Calculated properties

1. In₂GaN₃ [#20], point defect v_N (q = 0) (next to 2 Ga and 2 In), calculated in a cell of 24 atoms: r2SCAN+D3(BJ) calculated largest Eg near the Fermi energy 1.207 eV, calculated energy gap between occupied and unoccupied states 0.000 eV
2. ordered Sn₀.₂Si₀.₈ [#8]: HSE06 calculated largest Eg near the Fermi energy 0.565 eV, calculated energy gap between occupied and unoccupied states 0.565 eV
3. keatite (SiO₂), point defect Ga_Si (site 1 of 2), substituted fraction x = 1/12: r²SCAN calculated largest Eg near the Fermi energy 5.833 eV; vs experimental value: undoped SiO2 (amorphous, fused silica): band gap = 8.7 eV
4. NbW₂Mo₂S₁₀, point defect v_S (q = 0) (next to 2 Mo and 1 W) in a sheet, calculated in a cell of 30 atoms: HSE06 calculated largest Eg near the Fermi energy 0.917 eV, calculated energy gap between occupied and unoccupied states 0.106 eV
5. CdHg₅Te₆ [#1], point defect v_Te (q = 0) (site 1 of 6), calculated in a cell of 24 atoms: M06 calculated largest Eg near the Fermi energy 1.218 eV, calculated energy gap between occupied and unoccupied states 1.218 eV
6. Al₂CO [#115]: evGW0@r2SCAN calculated largest Eg near the Fermi energy 2.311 eV, calculated energy gap between occupied and unoccupied states 2.311 eV
7. In4Al2P3As3 [Pmm2]: MS-B86bl calculated largest Eg near the Fermi energy 0.964 eV, calculated energy gap between occupied and unoccupied states 0.964 eV
8. SrSnTeO₆ [#149], point defect Ge_Sn, substituted fraction x = 1/6: r2SCAN0 calculated largest Eg near the Fermi energy 6.073 eV, calculated energy gap between occupied and unoccupied states 6.073 eV
9. Sn2SSe3 [P3m1], neutral S vacancy (site 1 of 2), 36-atom cell: RS-DDH calculated largest Eg near the Fermi energy 1.286 eV, calculated energy gap between occupied and unoccupied states 1.286 eV
10. SeS [#1], point defect Cl_Se (site 1 of 3), substituted fraction x = 1/12: GW (G₀W₀@r2SCAN) (remark: doubtful) calculated largest Eg near the Fermi energy 1.259 eV
11. 3R beta-CuCNS, point defect Co_Cu, 12.5% Co-doped: HSE06 (remark: doubtful) calculated largest Eg near the Fermi energy 1.527 eV; vs experimental value: CuCNS (β, R3m): optical gap = 3.6 eV (p-type, absorption edge at 345 nm, diffuse reflectance)
12. LaNiO₆At [#149]: LC-ωPBE (remark: doubtful) calculated largest Eg near the Fermi energy 6.051 eV
13. RbSnCl2I [P-1], neutral Rb interstitial, 30-atom cell: HSE06 calculated largest Eg near the Fermi energy 1.600 eV, calculated energy gap between occupied and unoccupied states 1.088 eV, net μ_spin per cell 1 μB, largest on-site spin moment 0.177 μB
14. monazite-type LaAsO4 [P21/c], P substituting for As, 1 in 4: HSE06 calculated largest Eg near the Fermi energy 6.451 eV, calculated energy gap between occupied and unoccupied states 6.451 eV
15. ordered Ge₁.₅Si₁.₅N₄ [#9], point defect v_Ge (q = 0) (site 1 of 3), calculated in a cell of 28 atoms: MGGAC calculated largest Eg near the Fermi energy 2.942 eV, calculated energy gap between occupied and unoccupied states 0.836 eV
16. Na₂LaSbTe₄ [#10]: HSE06 calculated largest Eg near the Fermi energy 1.343 eV, calculated energy gap between occupied and unoccupied states 1.343 eV
17. ordered chalcopyrite ZnSnP₂: r²SCAN calculated largest Eg near the Fermi energy 1.253 eV, calculated energy gap between occupied and unoccupied states 1.253 eV; vs experimental value: band gap = 1.6 eV (chalcopyrite)
18. Pb₃SnS₄ [#31], point defect N_S (site 2 of 3), substituted fraction x = 1/16: HSE06 calculated largest Eg near the Fermi energy 0.521 eV, calculated energy gap between occupied and unoccupied states 0.000 eV
19. MgCu2SiS4 [Pmn21], Mo substituting for Mg, 1 in 4: GAM (remark: doubtful) calculated largest Eg near the Fermi energy 0.428 eV; vs experimental value: undoped MgCu2SiS4 (Pmn21): band gap = 3.2 eV (powder, UV/Vis/NIR diffuse reflectance)
20. SiS2 [P21/c]: DD-r2SCANH calculated largest Eg near the Fermi energy 4.865 eV, calculated energy gap between occupied and unoccupied states 4.865 eV
21. MgPb₅S₂Se₄ [#2], point defect v_Se (q = 0) (next to 6 Pb), calculated in a cell of 36 atoms: HSE06 calculated largest Eg near the Fermi energy 0.490 eV, calculated energy gap between occupied and unoccupied states 0.490 eV
22. cuprite (Cu₂O): CAM-B3LYP calculated largest Eg near the Fermi energy 5.391 eV, calculated energy gap between occupied and unoccupied states 5.391 eV; vs experimental value: band gap = 2.17 eV (cuprite)
23. Sr₃ScRhO₆ [#167], point defect La_Sr, substituted fraction x = 1/12: r2SCAN+D3(BJ)-ATM calculated largest Eg near the Fermi energy 1.964 eV, calculated energy gap between occupied and unoccupied states 0.000 eV
24. 2H-BaNiO₃: HSE06 calculated largest Eg near the Fermi energy 3.169 eV, calculated energy gap between occupied and unoccupied states 3.169 eV